{"formula": "C7H10O5", "sg": "P1", "case": "at 1 GPa", "xc": "rVV10", "minimum optical phonon frequency ω_min at the Γ point (imaginary modes negative) [1/cm]": 80.40}
{"formula": "1T-VSeS", "xc": "r²SCAN+rVV10", "a [Å]": 3.262, "c-axis length [Å]": 6.034, "crystallographic density Dx [g/cm³]": 4.838, "mean nearest-neighbour distance [Å]": 2.384}
{"formula": "ordered SnS1.5Se0.5", "sg": "P3m1", "xc": "rev-vdW-DF2", "volume [A^3/atom]": 24}
{"formula": "Cd1 Pb2 Sn1 Te4", "sg": "R3m", "xc": "PET-OMAD-S (machine-learned potential)", "volume [A^3/atom]": 31}
{"formula": "I2 K1 Tl1", "sg": "R-3m", "case": "at 8 GPa", "xc": "PET-OMat-S (machine-learned potential)", "volume [A^3/atom]": 33}
{"formula": "ordered Cs0.5Rb0.5BaP", "sg": "P-4m2", "xc": "PBEsol", "minimum optical phonon frequency ω_min at the Γ point (imaginary modes negative) [1/cm]": 43.02}
{"formula": "AgCuAu2Sn2", "sg": "Immm", "xc": "AM05", "volume [A^3/atom]": 19}
{"formula": "Ca1 Cd1 H1 P1", "sg": "P63mc", "case": "+1% biaxial strain in the (0001) plane", "xc": "HSE06", "calculated bandgap [eV]": 1.9}
{"formula": "C7H12Cl6N6O6", "sg": "C2", "xc": "r²SCAN+D3(BJ)", "volume [A^3/atom]": 12, "measured": "volume 12.30 Å³/atom (295 K, diffraction)"}
{"formula": "O6 P2 Pd1 Sr1", "sg": "R3", "xc": "PBEsol", "remark": "doubtful", "average high-frequency dielectric constant": 3.376, "polarization-averaged long-wavelength refractive index": 1.837}
{"formula": "Ag1 Au3 Ba2 Mg2 Zn2", "sg": "C2", "xc": "MACE-MPA-0 (machine-learned potential)", "volume [A^3/atom]": 25}
{"formula": "Ca1 O6 Sr5", "sg": "C2/m", "case": "-3% biaxial strain in the (010) plane", "xc": "PBEsol", "volume [A^3/atom]": 16}
{"formula": "Li3AsSSe3", "sg": "Cc", "xc": "PBEsol", "formation energy [eV atom⁻¹]": -0.7}
{"formula": "GaAl4P4As", "sg": "R3m", "case": "+2.4% shear strain between [0001] and [11-20]", "xc": "r2SCAN", "mean nearest-neighbour distance [Å]": 2.373, "shortest Ga–X distance (X in the first shell) [Å]": 2.369, "longest Ga–X distance (X = first-shell neighbor) [Å]": 2.387}
{"formula": "Ru2NiAl2", "sg": "I4mm", "case": "+1.2% uniaxial strain along [001]", "xc": "LAK", "average DOS within approximately ±0.2 eV of the Fermi level [states/eV per atom]": 0.909}
{"formula": "Au1 Ni1 Pt1 Zn1", "sg": "P4/mmm", "case": "spins ferromagnetic", "xc": "r2SCAN", "calculated bandgap [eV]": 0.0}
{"formula": "Cr2B", "sg": "Fddd", "case": "+1.2% biaxial strain in the (001) plane", "xc": "SOGGA", "average DOS within approximately ±0.4 eV of the Fermi level [states/eV per atom]": 0.833}
{"formula": "Ca1 O8 P2 Ti1", "sg": "C2/m", "case": "+3.6% biaxial strain in the (100) plane", "xc": "HSE06", "calculated lowest direct band-gap energy E_dir [eV]": 4.029, "median energy of optical excitations [eV]": 11.15}
{"formula": "CuAsSe4", "sg": "I-4", "xc": "AM05", "average DOS within approximately ±0.2 eV of the Fermi level [states/eV per atom]": 0.709}
{"formula": "copper aluminum telluride", "sg": "Pmn21", "xc": "WC", "volume [A^3/atom]": 28}
{"formula": "O4 Sb1 V1", "sg": "Cmc21", "xc": "PET-OMAD-S (machine-learned potential)", "minimum optical phonon frequency ω_min at the Γ point (imaginary modes negative) [1/cm]": 68.55}
{"formula": "Co2 Mg3 Y4", "sg": "P2/m", "xc": "PBEsol", "remark": "without LO-TO splitting", "highest optical phonon frequency at Γ [1/cm]": 254}
{"formula": "TaCr2InB4", "sg": "Pmmm", "xc": "PBEsol", "formation energy [eV atom⁻¹]": -0.4}
{"formula": "BaRhO6Br", "sg": "P312", "case": "on the lattice of BaRhO6I", "xc": "PBEsol", "Voigt–Reuss–Hill shear modulus [GPa]": 37.55, "E_VRH [GPa]": 95.54, "elastic stiffness c11 [GPa]": 150.8, "elastic stiffness c12 [GPa]": 57.14, "elastic stiffness c13 [GPa]": 33.56, "elastic stiffness c33 [GPa]": 99.16}